{"compound": "rhombohedral ordered Ga1.5Al0.5O3", "space_group": "R3, No. 146", "system": "+2% (0001) biaxial strain, out-of-plane dimension fixed", "method": "LDA", "theoretical smallest direct gap [eV]": 3.159, "measured": "Ga1.5Al0.5O3 (alloy, monoclinic beta, C2/m): band gap = 5.15 eV (film, XPS energy loss onset)"}
{"compound": "tetragonal H2 O1", "space_group": "P4_2nm, No. 102", "method": "r2SCAN+D3(BJ)", "lattice constant a [Å]": 3.349, "lattice constant c [Å]": 3.157, "density [g/cm³]": 1.689, "mean distance to the nearest neighbour [Å]": 0.984, "measured": "H2 O1 (ice Ih, P63/mmc): density = 0.92 g/cm³ (273 K)"}
{"compound": "tetragonal Ge1 Sc2 Si1 V2", "space_group": "P4mm, No. 99", "system": "uniaxially strained by +1% along [100]", "method": "PBE", "volume [Å³/atom]": 16.9}
{"compound": "zinc-blende ZnS", "space_group": "F-43m, No. 216", "system": "+3% (001) biaxial strain, out-of-plane dimension fixed", "method": "PBEsol", "mean distance to the nearest neighbour [Å]": 2.366, "shortest distance from S to its first shell of neighbours [Å]": 2.366, "longest distance from S to its first shell of neighbours [Å]": 2.366}
{"compound": "orthorhombic O4 Si1 Ti1", "space_group": "Cmmm, No. 65", "system": "+2.4% strain along [100], no Poisson relaxation", "method": "GW (G0W0@PBE)", "theoretical band gap [eV]": 2.71}
{"compound": "triclinic Ag2 Mo2 Ni1 O8", "space_group": "P-1, No. 2", "method": "PBE+U", "volume [Å³/atom]": 14.3}
{"compound": "LaCoAl2", "space_group": "Cmmm", "system": "+1% biaxial strain in the (001) plane", "method": "PBE", "lattice constant a [Å]": 4.312, "lattice constant b [Å]": 18.21, "lattice constant c [Å]": 4.168, "density [g/cm³]": 5.108, "mean distance to the nearest neighbour [Å]": 2.660, "shortest distance from Al to its first shell of neighbours [Å]": 2.445}
{"compound": "NiTi martensite", "system": "(010) biaxial strain, ε = -1.5%", "method": "PBE", "volume [Å³/atom]": 13.6, "measured": "unstrained NiTi (P21/m): volume = 13.69 Å³/atom (diffraction)"}
{"compound": "zircon-type YAsO4", "method": "PBEsol", "volume [Å³/atom]": 13.1, "measured": "volume = 12.40 Å³/atom (diffraction)"}
{"compound": "rhombohedral Al3 As1 Ga1 P3", "space_group": "R3m, No. 160", "system": "uniaxially strained by +2.4% along [0001]", "method": "r2SCAN+D3(BJ)", "electron effective mass [m_e]": 0.33}
{"compound": "SrIn2S4", "space_group": "Cccm", "system": "+3% shear strain between [010] and [100]", "method": "PW91", "hole mass (harmonic mean over directions) [m_e]": 0.916}
{"compound": "CsCl-type LuAu", "system": "(111) biaxial strain, ε = -1%", "method": "revPBE+D3(BJ)+SOC", "density of states within about 0.2 eV of the Fermi level [states/eV per atom]": 0.492, "mean Fermi velocity [10⁵ m/s]": 6.795}